Relaxed structures from a DFT study of Pt on La's site in La2O3 (P-3m1)

They can include metastable forms and reference structures, such as a clean host or a free molecule. Learned potentials proposed many of the starting structures, and made any amorphous part.

A periodic cell (La23O36Pt, charge +2, net moment 1 μB), relaxed in HSE06 with forces of up to 0.15 eV/Å left:
60
Lattice="7.8705 0 -6.1266 -3.9353 6.8161 -6.1266 3.9353 6.8161 6.1266" pbc="T T T"
O 5.91 5.698 -8.367
O 1.851 5.811 -8.33
La 3.809 4.657 -7.696
La 5.837 7.866 -7.543
La 1.904 8.049 -7.53
O 3.925 9.077 -7.201
O 2.046 3.476 -6.189
O 4.054 6.471 -6.072
O 7.837 6.564 -6.086
O -0.214 6.989 -6.089
O 6.137 10.496 -6.073
O 7.854 0.488 -6.031
O 6.428 3.172 -6.014
Pt 7.874 2.273 -4.905
La 4.01 2.225 -4.61
La 2.061 5.594 -4.622
La 6.009 5.634 -4.598
La -1.986 5.767 -4.626
La -0.08 9.021 -4.596
La 3.94 9.082 -4.642
La 7.904 9.197 -4.616
La 5.891 12.579 -4.629
O -0.021 4.586 -4.095
O 4.061 4.475 -3.969
O 1.982 7.914 -4.015
O 5.933 7.985 -4.01
O 3.888 11.355 -4.024
O 7.865 11.483 -3.967
O 6.389 1.457 -3.875
O -2.463 8.2 -3.871
O 7.916 4.061 -3.849
O 0.005 2.279 -2.406
O 3.935 2.25 -2.243
O 2.015 5.586 -2.18
O 6.064 5.718 -2.177
O 9.836 5.688 -2.226
O -0.051 8.924 -2.185
O 7.935 9.173 -2.171
O 1.871 12.502 -2.195
O 3.937 9.09 -2.128
La 1.921 1.156 -1.605
La -0.009 4.506 -1.609
La 4.091 4.593 -1.569
La 1.999 7.87 -1.551
La 5.961 8.016 -1.551
La 9.895 7.966 -1.59
La -0.029 11.204 -1.564
La 3.851 11.375 -1.567
La 7.982 4.517 -1.455
O 3.965 6.724 -0.076
O 1.883 10.258 -0.069
O 1.468 3.121 0.114
O 5.523 3.452 0.052
O 8.127 6.938 0.061
La 3.934 9.092 1.397
La 1.89 5.626 1.521
La 5.787 5.644 1.493
O 1.953 7.915 2.035
O 5.947 7.955 2.026
O 3.825 4.467 2.159

A periodic cell (La23O36Pt, charge +1), relaxed in HSE06:
60
Lattice="7.8705 0 -6.1266 -3.9353 6.8161 -6.1266 3.9353 6.8161 6.1266" pbc="T T T"
O 5.914 5.69 -8.337
O 1.874 5.785 -8.331
La 3.829 4.629 -7.683
La 5.85 7.888 -7.584
La 1.938 8.032 -7.585
O 3.935 9.088 -7.224
O 1.997 3.485 -6.218
O 4.011 6.479 -6.08
O 7.844 6.585 -6.072
O -0.183 6.956 -6.073
O 6.16 10.451 -6.079
O 7.851 0.447 -6.041
O 6.301 3.203 -6.04
Pt 7.872 2.272 -4.934
La 3.938 9.087 -4.655
La 4.049 2.228 -4.597
La 2.032 5.615 -4.62
La 5.991 5.61 -4.616
La -1.986 5.799 -4.595
La -0.101 9.048 -4.616
La 7.897 9.174 -4.62
La 5.92 12.605 -4.616
O -0.032 4.578 -4.072
O 4.03 4.484 -3.962
O 1.979 7.932 -4.022
O 5.918 7.968 -4.021
O 3.914 11.362 -4.024
O 7.875 11.47 -3.962
O 6.303 1.399 -3.884
O 7.901 4.065 -3.881
O -2.395 8.165 -3.883
O 0.001 2.273 -2.372
O 3.938 2.259 -2.212
O 2 5.61 -2.179
O 6.043 5.71 -2.204
O 9.826 5.684 -2.209
O -0.041 8.952 -2.205
O 3.937 9.089 -2.154
O 7.918 9.15 -2.178
O 1.892 12.504 -2.178
La 1.92 1.169 -1.562
La -0.003 4.486 -1.562
La 4.065 4.595 -1.556
La 1.996 7.893 -1.554
La 5.942 8.004 -1.552
La 9.893 7.978 -1.561
La -0.02 11.222 -1.555
La 3.873 11.366 -1.554
La 7.954 4.53 -1.456
O 3.991 6.754 -0.095
O 1.889 10.208 -0.094
O 5.574 3.513 0.046
O 1.592 3.167 0.087
O 8.083 6.904 0.053
La 3.937 9.088 1.424
La 1.874 5.602 1.532
La 5.816 5.658 1.506
O 1.957 7.904 2.056
O 5.949 7.963 2.056
O 3.84 4.492 2.166

A periodic cell (La23O36Pt, net moment 1 μB), relaxed in HSE06 with forces of up to 0.14 eV/Å left:
60
Lattice="7.8705 0 -6.1266 -3.9353 6.8161 -6.1266 3.9353 6.8161 6.1266" pbc="T T T"
O 4.032 9.15 -8.577
O 5.906 5.749 -8.381
O 1.967 5.722 -8.272
La 1.994 7.997 -7.766
La 3.946 4.552 -7.657
La 5.93 7.965 -7.635
O 5.656 3.661 -6.276
O 4.05 6.937 -6.186
O 5.851 10.135 -6.228
O 2.109 10.163 -6.172
O 1.924 3.436 -6.089
O 0.005 6.785 -6.053
O 7.818 6.866 -6.116
La -2.014 5.631 -4.656
La 3.917 2.329 -4.573
La 1.888 5.656 -4.583
La 5.859 5.674 -4.637
La 0.113 9.069 -4.649
La 3.975 9.073 -4.618
La 7.883 9.061 -4.585
La 5.94 12.56 -4.602
Pt 8.789 2.815 -4.196
O 7.872 4.517 -4.077
O -2.019 7.984 -4.135
O 7.855 11.322 -3.953
O 3.991 11.354 -3.965
O 5.657 1.073 -3.935
O -0.034 4.525 -3.913
O 3.895 4.596 -3.9
O 2.009 7.91 -3.942
O 5.919 7.935 -3.923
O 0.028 9.027 -2.261
O 5.922 5.648 -2.184
O 9.819 5.693 -2.238
O 3.946 9.083 -2.158
O 7.876 9.051 -2.155
O 2.013 12.488 -2.187
O -0.01 2.265 -2.113
O 1.923 5.635 -2.067
O 3.868 2.328 -2.025
La -0.005 11.344 -1.561
La 3.961 4.602 -1.508
La 7.903 4.568 -1.487
La 5.921 7.944 -1.514
La 1.982 7.951 -1.512
La 3.972 11.354 -1.527
La 1.897 1.083 -1.429
La -0.108 4.522 -1.441
La 9.852 7.952 -1.434
O -0.01 13.304 -0.187
O 7.85 6.736 -0.072
O 3.934 6.824 0.006
O 1.947 10.206 0.012
O 1.826 3.359 0.238
La 2.049 5.744 1.515
La 5.986 5.71 1.538
La 3.951 9.104 1.544
O 4.01 4.551 2.085
O 1.994 7.966 2.203
O 5.905 7.961 2.21

A periodic cell (La23O36Pt, charge -1), relaxed in HSE06:
60
Lattice="7.8705 0 -6.1266 -3.9353 6.8161 -6.1266 3.9353 6.8161 6.1266" pbc="T T T"
O 3.989 9.125 -8.533
O 1.976 5.694 -8.301
O 5.914 5.726 -8.343
La 1.994 7.973 -7.762
La 3.948 4.542 -7.66
La 5.921 7.981 -7.695
O 5.636 3.609 -6.277
O 3.997 6.91 -6.18
O 5.862 10.141 -6.221
O 2.089 10.183 -6.174
O 1.914 3.425 -6.099
O 0.045 6.731 -6.093
O 7.847 6.898 -6.135
La 3.913 2.311 -4.571
La -1.998 5.646 -4.631
La 1.896 5.667 -4.586
La 5.859 5.669 -4.637
La 7.88 9.05 -4.606
La 0.075 9.098 -4.642
La 3.958 9.072 -4.636
La 5.94 12.542 -4.618
Pt 8.83 2.838 -4.158
O 7.848 4.591 -4.082
O -1.947 7.931 -4.132
O 7.867 11.32 -3.963
O 3.985 11.352 -3.976
O 5.643 1.044 -3.939
O -0.023 4.523 -3.894
O 3.892 4.581 -3.9
O 1.998 7.915 -3.945
O 5.908 7.932 -3.941
O 5.895 5.654 -2.182
O 9.819 5.705 -2.212
O 0.037 9.052 -2.247
O 3.945 9.084 -2.181
O 7.86 9.05 -2.177
O 2.021 12.501 -2.179
O -0.009 2.271 -2.087
O 1.924 5.644 -2.075
O 3.873 2.311 -2.034
La 7.89 4.545 -1.556
La 0 11.359 -1.556
La 3.942 4.582 -1.493
La 5.909 7.94 -1.52
La 1.978 7.955 -1.511
La 3.971 11.357 -1.527
La 1.897 1.094 -1.396
La -0.084 4.521 -1.406
La 9.834 7.965 -1.428
O -0.003 13.314 -0.179
O 7.825 6.783 -0.065
O 3.946 6.839 -0.003
O 1.973 10.191 0.005
O 1.925 3.406 0.212
La 2.026 5.716 1.526
La 5.991 5.72 1.533
La 3.94 9.103 1.556
O 4.025 4.578 2.112
O 1.991 7.972 2.214
O 5.889 7.969 2.226

A periodic cell (La23O36Pt, charge -2, net moment 1 μB), relaxed in HSE06:
60
Lattice="7.8705 0 -6.1266 -3.9353 6.8161 -6.1266 3.9353 6.8161 6.1266" pbc="T T T"
O 1.964 5.619 -8.348
O 5.933 5.753 -8.304
La 3.953 4.515 -7.65
La 1.898 7.859 -7.693
La 5.976 8.008 -7.726
O 3.901 9.057 -7.474
O 5.62 3.506 -6.294
O 0.043 6.695 -6.168
O 6.169 10.265 -6.123
O 3.882 6.506 -6.024
La 3.949 9.08 -4.789
La 5.792 5.624 -4.658
La 0.056 9.206 -4.653
La 3.954 2.235 -4.555
La -1.95 5.666 -4.628
La 1.95 5.656 -4.626
La 7.87 9.081 -4.65
La 5.993 12.505 -4.636
Pt 8.832 2.849 -4.212
O 7.814 4.589 -4.05
O -1.935 7.932 -4.095
O 5.866 7.926 -4.068
O 1.998 7.963 -4.071
O 3.987 11.327 -4.088
O 5.751 1.04 -3.879
O -0.021 4.517 -3.896
O 3.889 4.478 -3.877
O 7.944 11.349 -3.944
O 0.062 9.082 -2.271
O 3.94 9.075 -2.272
O 1.929 5.704 -2.174
O 5.885 5.678 -2.212
O 9.766 5.731 -2.178
O 7.826 9.03 -2.229
O 2.044 12.488 -2.214
O 3.885 2.248 -2.054
O 0.006 2.288 -2.088
La 7.853 4.569 -1.58
La 1.997 7.966 -1.571
La 5.877 7.955 -1.577
La 3.956 11.315 -1.572
La 3.911 4.551 -1.485
La 9.828 8.008 -1.451
La -0.017 11.388 -1.536
La 1.902 1.078 -1.43
La -0.026 4.549 -1.446
O 0.041 13.34 -0.178
O 0.036 6.91 -0.056
O 2.08 3.576 0.011
O 7.825 6.843 -0.047
O 3.921 6.885 -0.032
O 2.029 10.189 -0.029
O 5.818 10.188 -0.02
O 5.706 3.601 0.09
La 1.988 5.745 1.537
La 5.946 5.7 1.496
La 3.951 9.102 1.535
O 3.95 4.657 2.188
O 2.001 7.994 2.217
O 5.887 7.969 2.227

A periodic cell (La23O36Pt, charge -3), relaxed in HSE06 with forces of up to 0.12 eV/Å left:
60
Lattice="7.8705 0 -6.1266 -3.9353 6.8161 -6.1266 3.9353 6.8161 6.1266" pbc="T T T"
O 1.967 5.6 -8.339
O 5.941 5.75 -8.291
La 1.888 7.843 -7.683
La 5.922 8.029 -7.729
La 3.972 4.501 -7.647
O 3.843 9.02 -7.185
O 5.614 3.466 -6.284
O 0.024 6.711 -6.188
O 6.195 10.298 -6.108
O 3.882 6.426 -6.029
La 3.936 9.09 -4.763
La 5.813 5.611 -4.667
La 1.963 5.663 -4.654
La 7.878 9.073 -4.66
La 3.98 2.218 -4.566
La -1.945 5.677 -4.614
La -0.004 9.24 -4.647
La 6 12.499 -4.635
O 5.869 7.928 -4.091
O 1.965 7.997 -4.11
O 3.977 11.343 -4.081
Pt 8.824 2.814 -3.968
O 7.799 4.541 -3.988
O -1.928 7.919 -4.033
O 5.777 1.016 -3.871
O -0.01 4.512 -3.924
O 3.9 4.471 -3.905
O 7.957 11.345 -3.942
O 1.932 5.77 -2.266
O 7.834 9.02 -2.253
O 3.934 9.079 -2.251
O 5.924 5.707 -2.237
O 9.749 5.739 -2.151
O 0.061 9.086 -2.238
O 2.038 12.504 -2.219
O 3.928 2.224 -2.108
O -0.01 2.278 -2.12
La 7.848 4.516 -1.584
La 5.885 7.949 -1.581
La 1.987 7.972 -1.586
La 3.943 11.327 -1.574
La 1.922 1.139 -1.45
La 0.044 4.543 -1.479
La 3.91 4.562 -1.518
La 9.831 7.999 -1.459
La -0.029 11.402 -1.538
O 2.13 3.652 -0.305
O 0.038 13.347 -0.164
O 0.094 6.842 -0.018
O 3.947 6.9 -0.047
O 7.823 6.889 -0.019
O 2.027 10.191 -0.022
O 5.82 10.18 -0.038
O 5.639 3.674 0.095
La 1.939 5.687 1.54
La 5.931 5.715 1.485
La 3.945 9.087 1.514
O 3.935 4.674 2.194
O 1.999 7.963 2.196
O 5.884 7.988 2.226

A periodic cell (La23O36Pt, charge +1, net moment 2 μB), relaxed in HSE06 with forces of up to 0.13 eV/Å left:
60
Lattice="7.8705 0 -6.1266 -3.9353 6.8161 -6.1266 3.9353 6.8161 6.1266" pbc="T T T"
O 4.018 9.139 -8.55
O 5.907 5.777 -8.436
O 1.969 5.744 -8.244
La 1.982 8.012 -7.771
La 3.961 4.561 -7.653
La 5.933 7.948 -7.584
O 5.693 3.742 -6.247
O 5.852 10.133 -6.23
O 1.937 3.437 -6.084
O 4.107 6.919 -6.143
O 7.797 6.856 -6.1
O 2.098 10.151 -6.133
O -0.03 6.827 -6.017
La -2.011 5.579 -4.693
La 0.168 9.073 -4.702
La 3.925 2.348 -4.574
La 1.884 5.653 -4.581
La 5.833 5.709 -4.645
La 3.988 9.076 -4.587
La 7.897 9.066 -4.563
La 5.952 12.573 -4.589
Pt 8.724 2.783 -4.204
O -2.118 8.034 -4.181
O 7.881 4.421 -4.092
O 4.006 11.356 -3.954
O 5.683 1.103 -3.938
O -0.038 4.514 -3.935
O 3.892 4.609 -3.895
O 2.022 7.914 -3.948
O 5.929 7.955 -3.893
O 7.855 11.32 -3.942
O 9.793 5.665 -2.29
O -0.003 9.005 -2.312
O 5.945 5.638 -2.187
O 2.012 12.484 -2.184
O -0.008 2.26 -2.127
O 1.916 5.638 -2.064
O 7.903 9.048 -2.123
O 3.945 9.077 -2.129
O 3.869 2.341 -2.02
La -0.017 11.335 -1.582
La -0.129 4.524 -1.461
La 3.968 4.618 -1.524
La 5.941 7.943 -1.502
La 9.874 7.91 -1.456
La 1.962 7.954 -1.53
La 3.977 11.352 -1.53
La 1.901 1.085 -1.449
La 7.91 4.575 -1.411
O -0.037 13.299 -0.191
O 7.881 6.701 -0.071
O 3.917 6.81 0.024
O 1.914 10.22 0.018
O 1.784 3.351 0.242
La 2.085 5.776 1.463
La 3.967 9.092 1.535
La 5.99 5.706 1.554
O 4.001 4.543 2.06
O 2.005 7.96 2.195
O 5.926 7.963 2.201

A periodic cell (La23O36Pt, charge +6, net moment 3 μB), relaxed in DD-RSH-CAM with forces of up to 0.15 eV/Å left:
60
Lattice="7.8705 0 -6.1266 -3.9353 6.8161 -6.1266 3.9353 6.8161 6.1266" pbc="T T T"
O 5.894 5.651 -8.244
O 1.85 5.763 -8.231
La 3.802 4.655 -7.688
La 5.745 7.919 -7.668
La 1.852 8.026 -7.52
O 5.836 10.221 -6.279
O -0.113 6.995 -6.188
O 3.962 7.077 -6.24
O 7.82 0.364 -6.096
O 2.114 3.384 -6.082
O 6.473 2.963 -5.866
O 7.93 6.367 -5.918
Pt 7.845 1.936 -4.923
La 3.915 2.251 -4.617
La -2.015 5.639 -4.631
La 2.045 5.629 -4.62
La 5.973 5.932 -4.607
La 3.911 9.143 -4.571
La 7.929 9.214 -4.601
La -0.063 8.889 -4.54
La 5.903 12.638 -4.474
O 0.012 4.638 -4.063
O 4.14 4.587 -4.132
O 1.964 7.919 -3.961
O 5.934 8.084 -3.954
O 3.892 11.455 -4.038
O 6.329 1.218 -3.872
O -2.46 7.933 -3.93
O 7.795 11.447 -3.95
O 7.867 3.386 -3.523
O 7.844 2.814 -2.385
O 0.04 2.352 -2.268
O 9.783 5.687 -2.262
O 6.14 5.787 -2.254
O 3.916 2.329 -2.229
O 2.093 5.579 -2.198
O -0.075 8.837 -2.161
O 7.973 9.226 -2.158
O 1.784 12.465 -2.186
O 3.926 9.13 -2.1
La 4.205 4.613 -1.668
La 1.947 1.085 -1.63
La 0.039 4.605 -1.639
La 2.036 7.885 -1.563
La 9.894 7.943 -1.645
La -0.124 11.138 -1.595
La 5.998 8.115 -1.534
La 3.794 11.411 -1.546
La 7.954 4.87 -1.018
O 5.97 3.415 -0.129
O 8.102 6.999 0.008
O 1.814 10.341 0.012
O 3.889 6.656 0.051
O 1.385 2.916 0.264
La 2.07 5.813 1.461
La 3.995 9.15 1.471
La 5.731 5.633 1.568
O 3.827 4.327 2.103
O 5.922 7.917 2.106
O 2.009 7.995 2.078

A periodic cell (La23O36Pt, charge +5, net moment 2 μB), relaxed in DD-RSH-CAM:
60
Lattice="7.8705 0 -6.1266 -3.9353 6.8161 -6.1266 3.9353 6.8161 6.1266" pbc="T T T"
O 3.888 9.433 -8.368
O 5.891 5.672 -8.239
O 1.85 5.805 -8.243
La 3.794 4.691 -7.692
La 5.719 7.988 -7.688
La 1.935 8.105 -7.615
O 3.956 7.074 -6.22
O 5.886 10.28 -6.219
O 7.842 0.4 -6.106
O 2.098 3.409 -6.107
O -0.181 6.962 -6.109
O 6.514 3.009 -5.876
O 7.947 6.292 -5.884
Pt 7.859 1.99 -4.892
La 3.908 2.257 -4.62
La -2.002 5.673 -4.625
La 2.022 5.653 -4.632
La 5.965 5.909 -4.62
La -0.06 8.905 -4.553
La 3.917 9.142 -4.555
La 7.927 9.243 -4.589
La 5.869 12.62 -4.525
O 0.01 4.626 -4.059
O 4.111 4.586 -4.144
O 5.946 8.082 -3.96
O 3.895 11.429 -3.972
O 6.284 1.224 -3.937
O -2.436 7.943 -3.936
O 1.971 7.93 -3.943
O 7.791 11.468 -3.944
O 7.857 3.373 -3.442
O 0.024 2.344 -2.282
O 9.831 5.701 -2.254
O 6.103 5.799 -2.272
O 3.909 2.344 -2.224
O 2.077 5.585 -2.202
O -0.061 8.854 -2.152
O 1.812 12.481 -2.18
O 3.93 9.119 -2.086
O 7.971 9.242 -2.141
La 4.184 4.637 -1.668
La 1.936 1.09 -1.614
La 0.021 4.601 -1.625
La 2.035 7.884 -1.552
La 9.892 7.944 -1.622
La -0.084 11.156 -1.585
La 6.006 8.1 -1.529
La 3.821 11.426 -1.531
La 7.954 4.749 -1.201
O 5.931 3.463 -0.085
O 3.887 6.642 0.041
O 8.054 6.941 -0.007
O 1.818 10.323 0.013
O 1.405 2.946 0.317
La 5.772 5.63 1.544
La 2.069 5.785 1.487
La 3.974 9.149 1.478
O 3.863 4.344 2.126
O 5.922 7.932 2.1
O 1.994 7.989 2.081

A periodic cell (La23O36Pt, charge +4, net moment 1 μB), relaxed in DD-RSH-CAM with forces of up to 0.23 eV/Å left:
60
Lattice="7.8705 0 -6.1266 -3.9353 6.8161 -6.1266 3.9353 6.8161 6.1266" pbc="T T T"
O 3.909 9.492 -8.441
O 1.859 5.824 -8.256
O 5.885 5.664 -8.218
La 3.791 4.676 -7.678
La 5.703 7.982 -7.707
La 1.97 8.123 -7.605
O 3.908 7.123 -6.271
O 2.072 3.462 -6.163
O 5.876 10.262 -6.215
O 7.811 0.425 -6.093
O -0.163 6.934 -6.075
O 6.401 3.038 -5.98
O 7.954 6.304 -5.863
Pt 7.846 2.015 -4.945
La 4.037 2.291 -4.63
La 1.969 5.646 -4.588
La -1.984 5.661 -4.596
La 6.012 5.799 -4.594
La 7.907 9.216 -4.599
La -0.121 8.914 -4.549
La 3.908 9.113 -4.545
La 5.876 12.636 -4.512
O 4.071 4.617 -4.103
O -0.009 4.585 -4.028
O -2.391 7.952 -3.956
O 5.934 8.026 -3.968
O 3.918 11.414 -3.958
O 6.285 1.254 -3.932
O 1.941 7.924 -3.921
O 7.789 11.461 -3.948
O 7.768 3.402 -3.521
O 0.065 2.275 -2.359
O 9.839 5.7 -2.252
O 3.939 2.356 -2.207
O 6.106 5.777 -2.244
O 7.932 9.228 -2.169
O 1.832 12.502 -2.178
O 2.049 5.575 -2.144
O -0.081 8.867 -2.144
O 3.921 9.098 -2.073
La 1.953 1.136 -1.606
La 4.167 4.641 -1.637
La 9.908 8.012 -1.594
La -0.068 11.175 -1.585
La -0.017 4.489 -1.527
La 1.995 7.876 -1.54
La 6 8.085 -1.532
La 3.84 11.425 -1.517
La 7.979 4.753 -1.177
O 5.99 3.463 -0.085
O 8.086 6.926 0.009
O 1.797 10.345 -0.023
O 3.922 6.642 0.06
O 1.383 2.963 0.271
La 2.069 5.77 1.504
La 4.006 9.11 1.461
La 5.805 5.648 1.56
O 1.984 7.998 2.048
O 3.892 4.354 2.129
O 6 7.946 2.072

A periodic cell (La23O36Pt, charge +3, net moment 2 μB), relaxed in DD-RSH-CAM with forces of up to 0.14 eV/Å left:
60
Lattice="7.8705 0 -6.1266 -3.9353 6.8161 -6.1266 3.9353 6.8161 6.1266" pbc="T T T"
O 5.325 8.36 -10.009
O 5.916 5.747 -8.464
O 1.86 5.826 -8.37
La 3.832 4.666 -7.759
La 1.867 8.02 -7.454
La 5.879 7.785 -7.414
O 3.923 9.042 -7.2
O 6.404 3.231 -6.069
O 2.147 3.425 -6.135
O 4.115 6.417 -6.098
O 7.788 6.589 -6.14
O -0.206 7.006 -6.091
O 7.864 0.607 -6.028
O 6.084 10.529 -6.046
Pt 7.892 2.401 -4.974
La 3.865 2.238 -4.692
La -1.931 5.631 -4.708
La 5.848 12.493 -4.678
La 2.092 5.556 -4.615
La 6 5.586 -4.582
La -0.01 9.028 -4.609
La 3.94 9.077 -4.641
La 7.898 9.194 -4.603
O 0.007 4.556 -4.128
O 2.012 7.894 -4.033
O 5.915 7.965 -4.028
O 3.876 11.338 -4.028
O 7.855 11.481 -4.003
O 6.468 1.622 -3.894
O 7.931 4.145 -3.925
O 4.056 4.472 -3.942
O -0.004 2.277 -2.421
O 3.976 2.2 -2.302
O 2.012 5.586 -2.206
O 9.85 5.689 -2.22
O -0.075 8.923 -2.192
O 7.921 9.168 -2.196
O 1.868 12.494 -2.188
O 6.054 5.689 -2.144
O 3.934 9.088 -2.097
La 1.911 1.172 -1.601
La -0.012 4.495 -1.626
La 4.064 4.555 -1.579
La 1.99 7.829 -1.584
La 5.968 8.001 -1.596
La 9.901 7.984 -1.589
La -0.04 11.199 -1.586
La 3.849 11.388 -1.609
La 7.997 4.478 -1.512
O 3.888 6.663 -0.049
O 1.883 10.366 0.004
O 1.54 3.168 0.052
O 5.47 3.369 0.071
O 8.158 6.954 0.081
La 3.915 9.065 1.397
La 5.761 5.633 1.499
La 1.928 5.651 1.496
O 1.93 7.926 2.024
O 5.894 7.917 2.021
O 3.839 4.457 2.172

A periodic cell (La23O36Pt, charge +2, net moment 1 μB), relaxed in DD-RSH-CAM:
60
Lattice="7.8705 0 -6.1266 -3.9353 6.8161 -6.1266 3.9353 6.8161 6.1266" pbc="T T T"
O 5.901 5.67 -8.385
O 1.84 5.816 -8.349
La 3.808 4.66 -7.729
La 5.816 7.832 -7.581
La 1.81 8.032 -7.414
O 3.894 9.045 -7.161
O 2.147 3.425 -6.106
O 4.102 6.417 -6.079
O 7.832 6.53 -6.096
O -0.172 7.02 -6.135
O 7.895 0.537 -6.039
O 6.429 3.203 -6.023
O 6.072 10.546 -6.049
Pt 7.966 2.3 -4.94
La 3.864 2.258 -4.69
La 5.834 12.519 -4.656
La 2.078 5.59 -4.595
La 6.012 5.59 -4.617
La -1.989 5.771 -4.628
La -0.13 9.041 -4.552
La 3.939 9.071 -4.641
La 7.898 9.197 -4.61
O -0.009 4.6 -4.123
O 1.993 7.914 -4.012
O 5.921 7.972 -4.011
O 3.85 11.34 -4.026
O 7.846 11.489 -3.993
O 6.553 1.526 -3.863
O 7.991 4.059 -3.88
O 4.058 4.495 -3.941
O -2.354 8.177 -3.878
O -0.002 2.293 -2.41
O 3.958 2.21 -2.321
O 2.009 5.597 -2.195
O 6.076 5.693 -2.16
O 9.839 5.716 -2.206
O 7.915 9.17 -2.193
O 1.868 12.509 -2.189
O -0.046 8.944 -2.117
O 3.949 9.095 -2.086
La 1.909 1.18 -1.596
La -0.004 4.497 -1.588
La 4.067 4.57 -1.576
La 1.994 7.855 -1.562
La 5.961 7.992 -1.591
La 9.904 8.001 -1.561
La 3.814 11.395 -1.58
La 8.001 4.465 -1.531
La -0.03 11.223 -1.541
O 3.912 6.659 -0.055
O 5.426 3.392 0.041
O 1.88 10.323 -0.046
O 1.591 3.134 0.068
O 8.184 7.011 0.107
La 3.902 9.114 1.408
La 1.908 5.645 1.522
La 5.738 5.636 1.507
O 1.935 7.94 2.025
O 5.88 7.93 2.016
O 3.833 4.474 2.213

A periodic cell (La23O36Pt, charge +1), relaxed in DD-RSH-CAM:
60
Lattice="7.8705 0 -6.1266 -3.9353 6.8161 -6.1266 3.9353 6.8161 6.1266" pbc="T T T"
O 5.914 5.687 -8.34
O 1.862 5.79 -8.331
La 3.816 4.639 -7.692
La 5.843 7.879 -7.594
La 1.934 8.041 -7.595
O 3.935 9.087 -7.197
O 1.997 3.494 -6.223
O 4.029 6.459 -6.084
O 7.843 6.56 -6.071
O -0.206 6.97 -6.072
O 6.17 10.476 -6.085
O 7.843 0.489 -6.03
O 6.341 3.188 -6.029
Pt 7.871 2.272 -4.922
La 3.938 9.086 -4.655
La 4.052 2.228 -4.584
La 2.039 5.608 -4.614
La 5.997 5.612 -4.615
La -1.986 5.803 -4.586
La -0.103 9.041 -4.614
La 7.899 9.184 -4.613
La 5.917 12.609 -4.613
O -0.03 4.579 -4.077
O 4.038 4.484 -3.964
O 1.987 7.926 -4.022
O 5.92 7.978 -4.021
O 3.905 11.358 -4.023
O 7.874 11.477 -3.964
O 6.301 1.407 -3.872
O 7.91 4.062 -3.87
O -2.403 8.16 -3.871
O 0 2.273 -2.385
O 3.936 2.261 -2.212
O 2.007 5.606 -2.179
O 6.054 5.715 -2.205
O 9.829 5.685 -2.211
O -0.042 8.939 -2.206
O 3.938 9.089 -2.154
O 7.92 9.159 -2.178
O 1.885 12.501 -2.178
La 1.913 1.17 -1.567
La -0.001 4.481 -1.567
La 4.08 4.601 -1.567
La 2.001 7.886 -1.564
La 5.947 8.01 -1.564
La 9.896 7.982 -1.566
La -0.021 11.207 -1.566
La 3.863 11.367 -1.564
La 7.965 4.527 -1.466
O 4 6.749 -0.099
O 1.88 10.203 -0.097
O 5.549 3.507 0.042
O 1.558 3.141 0.098
O 8.108 6.917 0.055
La 3.936 9.088 1.425
La 1.872 5.601 1.543
La 5.806 5.655 1.513
O 1.956 7.907 2.051
O 5.949 7.961 2.051
O 3.833 4.486 2.163

A periodic cell (La23O36Pt, net moment 1 μB), relaxed in DD-RSH-CAM with forces of up to 0.19 eV/Å left:
60
Lattice="7.8705 0 -6.1266 -3.9353 6.8161 -6.1266 3.9353 6.8161 6.1266" pbc="T T T"
O 4.023 9.146 -8.553
O 5.91 5.748 -8.393
O 1.97 5.725 -8.266
La 1.997 8.004 -7.778
La 3.956 4.554 -7.663
La 5.919 7.96 -7.627
O 5.662 3.684 -6.265
O 4.059 6.936 -6.178
O 5.848 10.133 -6.221
O 2.108 10.162 -6.168
O 1.919 3.436 -6.088
O 7.817 6.855 -6.111
O -0.01 6.786 -6.043
La -2.014 5.634 -4.652
La 3.917 2.339 -4.567
La 1.88 5.653 -4.578
La 5.867 5.677 -4.633
La 0.116 9.069 -4.649
La 3.972 9.069 -4.612
La 7.884 9.06 -4.577
La 5.938 12.555 -4.591
Pt 8.763 2.804 -4.21
O 7.887 4.506 -4.058
O -2.024 8.005 -4.119
O 7.859 11.322 -3.95
O 3.992 11.353 -3.961
O 5.651 1.07 -3.936
O -0.039 4.52 -3.915
O 3.897 4.606 -3.904
O 2.009 7.907 -3.942
O 5.919 7.936 -3.918
O 0.023 9.025 -2.264
O 5.921 5.649 -2.191
O 9.823 5.685 -2.242
O 3.943 9.081 -2.157
O 7.879 9.05 -2.152
O 2.02 12.494 -2.191
O -0.014 2.259 -2.116
O 1.919 5.637 -2.079
O 3.872 2.336 -2.034
La 0.007 11.347 -1.563
La -0.107 4.52 -1.454
La 3.96 4.61 -1.524
La 7.898 4.562 -1.478
La 1.972 7.95 -1.521
La 5.922 7.941 -1.522
La 9.848 7.935 -1.454
La 3.976 11.355 -1.531
La 1.906 1.091 -1.445
O -0.006 13.298 -0.179
O 7.848 6.733 -0.072
O 3.93 6.818 0
O 1.946 10.207 0.015
O 1.841 3.368 0.221
La 2.057 5.745 1.511
La 5.987 5.712 1.544
La 3.949 9.099 1.546
O 4.012 4.549 2.086
O 1.991 7.966 2.205
O 5.91 7.968 2.207
